DFT results

an optimally tuned hybrid with spin-orbit coupling gives BaYAuSe3 in No. 63 a theoretical bandgap of 2.27 eV. r2SCAN predicts that ZrTaOs in No. 74 has a theoretical bandgap of 0.00 eV. r2SCAN+rVV10 gives TcClF3 in No. 176 a magnetic moment per atom of 0.00 μB per atom. r2SCAN predicts that Mg2WFe in No. 129 has a maximum atomic magnetic moment μ_max of 2.96 μB and an unsigned degree of spin polarisation at EF of 14 %. HSE06 gives Cs4(CN)Cl3 in Aem2 a theoretical bandgap of 6.20 eV. r2SCAN gives SrIn2GeO6 in No. 2 a magnetic moment per atom of 0.00 μB per atom. r2SCAN+rVV10 predicts that RuIrTaSe6 in No. 31 (remark: the magnetic order is undecided) has a maximum atomic magnetic moment μ_max of 0.21 μB, a magnetization of 0.02 T, an unsigned degree of spin polarisation at EF of 11 % and an energetic preference for ferromagnetism over the lowest-lying alternative ordering of 0.0 meV per magnetic atom. r2SCAN gives Zr2MoReN4 in Pmn21 a magnetic moment per atom of 0.00 μB per atom. r2SCAN+U predicts that Mn3Nb2O10 in P42/mnm has an enthalpy of formation of -2.42 eV atom⁻¹. HSE06 predicts that Zr3MoN5 in No. 2 has a theoretical bandgap of 0.00 eV. HSE06 gives BaSrCu2S3 in No. 4 an enthalpy of formation of -1.45 eV atom⁻¹. r2SCAN predicts that the (910) Ni3Pd5Ag surface in No. 107 has a γ_surf of 1.45 J/m^2. HSE06 gives KMoO2 in No. 166 a magnetic moment per atom of 0.00 μB per atom. r2SCAN+rVV10 predicts that Mn3ZrS5 in C2/m has an enthalpy of formation of -1.32 eV atom⁻¹. When BiO2 (C2/c) is measured, the volume is 13.98 Å³/atom (diffraction). r2SCAN predicts that bismuth tetroxide in No. 15 has an atomic volume of 14.3 Å^3/atom. r2SCAN+rVV10 predicts that ScZrF7 in No. 63 has a ρ of 3.21 g/cm^3, an energy relative to the most stable decomposition products of 60 meV per atom and a crystal binding energy relative to isolated atoms of 5.94 eV atom⁻¹. r2SCAN gives CrNiC in No. 57 an enthalpy of formation of 0.10 eV atom⁻¹. r2SCAN gives GaRuO3 in No. 14 an atomic volume of 10.2 Å^3/atom. r2SCAN gives Al2Ge2O7 in No. 2 an enthalpy of formation of -2.47 eV atom⁻¹. r2SCAN+U predicts that Ni9Al17O34 in C2/m (remark: the magnetic order is undecided) has a magnetic moment per atom of 0.02 μB per atom. r2SCAN predicts that lithium metaborate in No. 29 has a G of 122 GPa and an elastic modulus of 295 GPa. Experimentally, BaF2 (Fm-3m) has a smallest direct gap of 11.0 eV (fluorite, single crystal, Γ15-Γ1 interband transition, above exciton peak, reflection spectra). HSE06 gives cubic BaF2 in Fm-3m a theoretical smallest direct gap of 8.87 eV. r2SCAN gives Pr2RuO5 in No. 85 (remark: 4f moments left out) a magnetic moment per atom of 0.00 μB per atom. r2SCAN+rVV10 gives GeAs2Se5 in P21 an atomic volume of 26.3 Å^3/atom. r2SCAN+rVV10 predicts that rocksalt tin(II) selenide has a magnetic moment per atom of 0.00 μB per atom. r2SCAN gives Fe9Sn in No. 12 a ρ of 8.24 g/cm^3, an energy relative to the most stable decomposition products of 26 meV per atom, a crystal binding energy relative to isolated atoms of 4.50 eV atom⁻¹ and a density of states at the Fermi level of 0.61 per eV per atom. HSE06 predicts that Cs2NiFeO4 in No. 17 has a maximum atomic magnetic moment μ_max of 3.69 μB, a magnetization of 0.00 T and an energetic preference for ferromagnetism over the lowest-lying alternative ordering of -312 meV per magnetic atom. r2SCAN+rVV10 predicts that the (112) Y2Rh2IrAuHg2 surface in No. 47 has an E_vac − EF of 4.31 eV. r2SCAN predicts that Sc7N in No. 4 has an atomic volume of 21.7 Å^3/atom. r2SCAN+U gives CaMg9V5O15 in No. 8 a ρ of 4.23 g/cm^3 and an energy relative to the most stable decomposition products of 35 meV per atom. PBEsol gives Ni2Pd7Te in P-3 a bulk modulus B0 of 187 GPa. r2SCAN+U predicts that Na7CuOs4Ta4O24 in No. 146 has an atomic volume of 11.3 Å^3/atom.